Formula  Space group  System  Functional  Remark  Result  experiment
Ag2 Cd1 Ge1 Se4  Aem2  -  AM05  doubtful: it includes the strain energy of another functional's geometry  configurational energy (I-4 ordering taken as zero) 5.285 meV atom⁻¹  -
dinickel germanide  Pnma  -  PBEsol  -  atomic volume 11.5 A^3/atom  -
platinum(IV) selenide  -  2D slab, cell parameters taken from HfSe2  r²SCAN  -  m_e* 0.30 mₑ  -
Co1 Ge3 Pt3 Si1  Pm  -  r²SCAN  -  atomic volume 15.1 A^3/atom  -
ruthenium metal  Fm-3m  -  SCAN  -  atomic volume 13.2 A^3/atom  Ru (P63/mmc): volume 13.57 Å³/atom (diffraction)
Ga2 Hg1 O6 Sr2  R-3m  -  PBE+D3  doubtful  reciprocal of the direction-averaged inverse hole effective mass 1.250 mₑ  -
Co7 Fe1  Cmm2  -  PBE  -  lattice parameter a 4.988 Å; cell length b 8.130 Å; unit-cell parameter c 4.314 Å; D_calc 8.892 g/cm³; mean nearest-neighbour (NN) spacing 2.470 Å; minimum first-shell distance around Co 2.460 Å  -
Hf1 N2 O1 Si1  Cc  -  PBEsol  -  D_calc 5.510 g/cm³; mean nearest-neighbour (NN) spacing 1.725 Å; lattice parameter a 10.05 Å; cell length b 5.630 Å; unit-cell parameter c 5.342 Å; lattice parameter β (conventional cell) 91.41 degrees  -
silicon dioxide  Ima2  +1% biaxial strain parallel to (001)  revPBE+D3  doubtful: it relaxed to a cell whose proportions differ from the given one's by over 8%  atomic volume 17.0 A^3/atom  unstrained SiO2 (P3121): volume 12.56 Å³/atom (diffraction)
Ge1 Hf2 O8 Ti1  P2  under uniaxial strain of +0.75% in the [001] direction  r²SCAN  doubtful  reciprocal of the direction-averaged inverse hole effective mass 3.002 mₑ  -
BiTaSe4  Cm  -1% biaxial strain in the (100) plane  optB88-vdW  -  atomic volume 27.1 A^3/atom  -
Re1 S4 V1  -  2D slab, cell parameters taken from MoReS4  PW91  -  calculated energy band gap 0.82 eV  -
Bi1 La1 O1 S2  -  2D slab, strained +3% along both in-plane axes  HSE06@PBE  -  conduction band minimum below the vacuum level 4.35 eV  -
Ca3 O4 Zn1  Pm-3m  -  PBEsol  -  enthalpy of formation -2.58 eV per atom  -
C3 Cr2 Nb2 Si1  P3m1  -  LDA  -  lattice parameter a 3.006 Å; unit-cell parameter c 21.75 Å; D_calc 6.906 g/cm³; mean nearest-neighbour (NN) spacing 2.129 Å; minimum first-shell distance around Si 2.499 Å; maximum first-shell bond length around silicon 3.185 Å  -
In5P4As  I-4  -  GW (G0W0@PBE)  -  calculated minimum direct band gap 0.905 eV  -